Computed values

PBEsol+D3(BJ)+SOC predicts that orthorhombic GaAlPSb (space group P222_1, No. 17) has a volume of 24 Å³ per atom. DFT (r2SCAN) gives rhombohedral SrNi4O8 (space group R-3m, No. 166) a net spin moment of 0.2 μB per atom. HISS gives trigonal Ga6PAs4Sb (space group P3m1, No. 156) a volume of 23 Å³ per atom. hybrid DFT (HSE06) predicts that rhombohedral CdInPSe (space group R3m, No. 160) has a calculated VBM–CBM gap of 1.3 eV. DFT (r2SCAN) predicts that InN (space group F-43m) (-4.5% biaxial strain in the (110) plane, other dimensions held) has an average nearest-neighbour interatomic distance of 2.100 Å, a shortest bond length from In to its first coordination sphere of 2.100 Å and a largest In–ligand distance in the first coordination shell of 2.102 Å. When unstrained PdTe (NiAs type, P63/mmc) is measured, a = 4.13, c = 5.66 Å. When unstrained PdTe (kotulskite, nickeline type, P63/mmc) is measured, the density is 9.18 g/cm³. DFT (r2SCAN) gives kotulskite (PdTe) (space group P6_3/mmc, No. 194) (-0.75% strain applied along the [0001] axis) an a of 4.194 Å, a unit-cell edge length c of 5.693 Å, a ρ_calc of 8.962 g/cm^3, an average nearest-neighbour interatomic distance of 2.809 Å, a shortest bond length from Pd to its first coordination sphere of 2.809 Å and a largest Pd–ligand distance in the first coordination shell of 2.846 Å. DFT-PBEsol predicts that tetragonal KZn2AlS4 (space group I-42m, No. 121) (remark: doubtful) has a hole eff. mass (directional harmonic avg.) of 1.644 m₀. DFT-PBEsol gives rhombohedral Mo2Ru4CuAl (space group R-3m, No. 166) a B0 of 275 GPa. DFT-PBEsol gives monoclinic BaSe2S (space group Cc, No. 9) an electron effective mass of 0.82 m₀. BLYP predicts that tetragonal CaZnGa2Al (space group I-4m2, No. 119) ((001) biaxial strain, ε = +3%) has a volume of 22 Å³ per atom. DFT-PBEsol predicts that Mg3Cd2HgS6 (space group C2/m) has a hole eff. mass (directional harmonic avg.) of 1.040 m₀ and a Γ-point frequency of the computational cell's topmost phonon branch of 402.9 1/cm. DFT-PBEsol predicts that tetragonal AuNi2Zn (space group I-4m2, No. 119) has a D(E) averaged from about 0.2 eV below to about 0.2 eV above EF of 1.054 states/eV per atom, a mean Fermi velocity ⟨vF⟩ of 2.428 10⁵ m/s, a Hill shear modulus of 56.34 GPa, an aggregate Young's modulus Y (VRH) of 153.6 GPa, an elastic stiffness constant C11 of 228.7 GPa and an elastic stiffness constant C12 of 164.5 GPa. hybrid DFT (HSE06) predicts that tetragonal MgGa2Se4 (space group P-42m, No. 111) has a formation energy from the elements of -0.9 eV atom⁻¹. DFT (r2SCAN) predicts that Ti2TaZrN4 (space group I4/mmm) has a D(E) averaged from about 0.2 eV below to about 0.2 eV above EF of 0.424 states/eV per atom. In the lab, AlZr3 (Pm-3m) shows a volume of 21.18 Å³/atom (diffraction). DFT (r2SCAN) gives hexagonal AlZr3 (space group P6_3/mmc, No. 194) a volume of 21 Å³ per atom. MS2 predicts that cubic Ti2WAl (space group Fm-3m, No. 225) has a calculated VBM–CBM gap of 0.0 eV. PET-OMat-S (machine-learned potential) predicts that rhombohedral Pt2AgB (space group R3m, No. 160) (remark: without LO-TO splitting) has a highest phonon wavenumber at q = 0 (without LO–TO splitting) of 493 1/cm. MACE-MPA-0 (machine-learned potential) gives tetragonal Ti4Se5 (space group I4/m, No. 87) a formation energy from the elements of -1.1 eV atom⁻¹. DFT-PBEsol gives cubic ZnScIrPt (space group F-43m, No. 216) a formation energy from the elements of -0.8 eV atom⁻¹. PET-OMAD-S (machine-learned potential) predicts that monoclinic Zr3Nb3C4 (space group C2, No. 5) has a lowest optical phonon frequency at Γ (imaginary shown as negative) of 151.0 1/cm. As measured, unstrained FeCo2Ge (full-Heusler, Fm-3m) has a saturation moment per atom of 1.435 μB. MS0 predicts that full-Heusler FeCo2Ge (-0.8% strain applied along the [111] axis) has a net spin moment of 1.5 μB per atom. PBEsol+D3(BJ)-ATM gives tetragonal Rb2Mg2H4ClF (space group I4/mmm, No. 139) a B0 of 43 GPa. r2SCAN0 predicts that orthorhombic Al3P2As (space group C222, No. 21) (4.5 GPa) has a calculated VBM–CBM gap of 2.8 eV. MACE-MPA-0 (machine-learned potential) predicts that tetragonal Ru3Co2Al5 (space group P4/mmm, No. 123) has a volume of 13 Å³ per atom.